Simulation summary

We ran DFT-PBEsol on Pb7Sn (P3m1) and found that its E_form is 0.30 eV per atom.

When distrontium nitride (R-3m) is calculated with optB88-vdW, the E_form is -0.75 eV per atom.

When Hf3SnO8 (Pmm2) is calculated with DFT-PBE, the E_form is -3.00 eV per atom.

We ran vdW-DF-cx on InGa4PSb4 (R3m) (remark: doubtful: it includes the strain energy of another functional's geometry) and found that its E_form is -0.08 eV per atom.

When Cd6SeTe5 (Cm) is calculated with PBE+D3 (remark: doubtful: it includes the strain energy of another functional's geometry), the E_form is -0.44 eV per atom.

When SnGe (I-4m2) is calculated with rev-vdW-DF2 (remark: doubtful: it includes the strain energy of another functional's geometry), the E_form is 0.14 eV per atom.

We ran DFT (LDA) on W3AlC2 (P6_3/mmc) (remark: doubtful: it includes the strain energy of another functional's geometry) and found that its E_form is 0.08 eV per atom.

When AuCu4 (R-3m) is calculated with DFT-PBEsol, the E_form is 0.07 eV per atom.

We ran PBE+rVV10L on lanthanum iron oxide (R-3c) (initialized in the R-3c phase) (remark: doubtful: it includes the strain energy of another functional's geometry) and found that its E_form is -2.48 eV per atom. Experiment gives LaFeO3 (Pnma) a formation enthalpy of -1351 kJ/mol (compiled experimental thermochemistry).

We ran MACE-MPA-0 (machine-learned potential) on HfZr2SiO8 (Pmm2) and found that its E_form is -3.08 eV per atom.

We ran DFT-PBEsol on Hf3Si4Ge7 (Cm) and found that its E_form is -0.05 eV per atom.

When SrFePd3C (Pnma) is calculated with DFT-PBE, the E_form is -0.01 eV per atom.

When TiReS2Se2 (P-6m2) is calculated with PET-OMat-S (machine-learned potential) (remark: doubtful: it includes the strain energy of another functional's geometry), the E_form is -0.61 eV per atom.

We ran r2SCAN+rVV10 on MgFe2B2 (I4/mmm) (remark: not the ground state; doubtful: it includes the strain energy of another functional's geometry) and found that its E_form is -0.09 eV per atom.

When alpha-PbO2-type SnO2 (Pbcn) is calculated with DFT-PBEsol (remark: doubtful: it includes the strain energy of another functional's geometry), the E_form is -1.51 eV per atom. Measurements on SnO2 (tetragonal, P42/mnm) find a formation enthalpy of -580.7 kJ/mol (298 K).

We ran DFT-PBE on Fe2CuNi5 (Pmmm) and found that its E_form is -0.04 eV per atom.